Calculations on Ti₃MgSr₄O₁₀ (space group I4/mmm) with PBE (remark: doubtful: it includes the strain energy of another functional's geometry) yield an E − E(Cm) of 109.8 meV atom⁻¹. With SevenNet-l3i5+D3(BJ) (machine-learned potential), we obtain for PbCl2-type CaF₂ a volume of 12.5 Å³/atom. In experiments on CaF2 (Fm-3m), the volume is 13.59 Å³/atom (298 K, diffraction). With PBE, we obtain for Fe₃PdIr₃ (space group R3) a net spin moment of 1.15 μB per atom. With LAK, we obtain for LaPd5 (space group P6/mmm) an electronic DOS in a window of about ±0.2 eV centered on the Fermi energy of 0.818 states/eV per atom. With PBE, we obtain for WO3 (space group P4/nmm) a B_0 of 151 GPa. Experimentally, WO3 (P21/c) has a bulk modulus of 27 GPa. With PBE, we obtain for GaLiTe₂ (space group R3̄m) (remark: doubtful) a c of 21.25 Å. With PW91, we obtain for GeSSe (space group Cc) (remark: doubtful) a m_e* of 1.03 m_e. With PBE, we obtain for NiAs-type PtBi (space group P63/mmc) an electronic DOS in a window of about ±0.2 eV centered on the Fermi energy of 0.480 states/eV per atom and an avg. Fermi velocity v_F of 8.919 10⁵ m/s.